Formula  Symmetry  System  Functional  Result  experiment
Na2SBr6  R-3  -  HSE06  calculated minimum direct energy gap 2.86 eV  -
SrAlO(BO3)  P2_12_12_1  compare: mixture  PBEsol  electronic band gap from the PBE functional revised for solids (PBEsol) 4.21 eV  -
half-Heusler lithium zinc nitride  -  -  r2SCANh  cell volume per atom 10 Å3/atom  volume 9.67 Å³/atom (diffraction)
Ce6Ni6P17  I-43m  -  r2SCAN  ρ_calc 5.53 g/cm³; energy relative to competing phases 7 meV per atom; energy of cohesion 4.76 eV per atom; N(E_F) 0.50 per eV per atom  -
HfTa2O7  C2/c  -  PBE  cell volume per atom 13 Å3/atom  -
Na2NiGaO4  P-1  -  r2SCAN+U  E_f -1.7 eV per atom  -
WTeS  R3m  -  r2SCAN+D4  ρ_calc 8.85 g/cm³; energy relative to competing phases 84 meV per atom  -
Si3O6N2  Fmm2  -  r2SCAN  ρ_calc 1.97 g/cm³; energy relative to competing phases 12 meV per atom; energy of cohesion 6.16 eV per atom  -
Cd4Zn  P-3m1  -  r2SCAN  ρ_calc 8.39 g/cm³; energy relative to competing phases 61 meV per atom; energy of cohesion 1.09 eV per atom; N(E_F) 0.32 per eV per atom  -
Ti2N2IF  C2/c  -  r2SCAN+rVV10  E_f -2.0 eV per atom  -
K2CdZnF6  Fm-3m  -  PBEsol  net magnetization 0.0 μB per atom  -
NiCrO3  R-3  -  r2SCAN  ρ_calc 5.59 g/cm³; energy relative to competing phases 22 meV per atom; energy of cohesion 5.10 eV per atom  -
K2CdSiS4  I-42m  -  an optimally tuned hybrid with spin-orbit coupling  calculated band gap 5.2 eV  -
lithium iodide  C2/c  -  PBE  calculated minimum direct energy gap 4.39 eV  LiI (NaCl structure, Fm-3m): band gap 6.1 eV
YOs2  Fd-3m  -  PBE  cell volume per atom 18 Å3/atom  -
Co3(P2O7)2  P2_1/c  -  r2SCAN+U  cell volume per atom 11 Å3/atom  -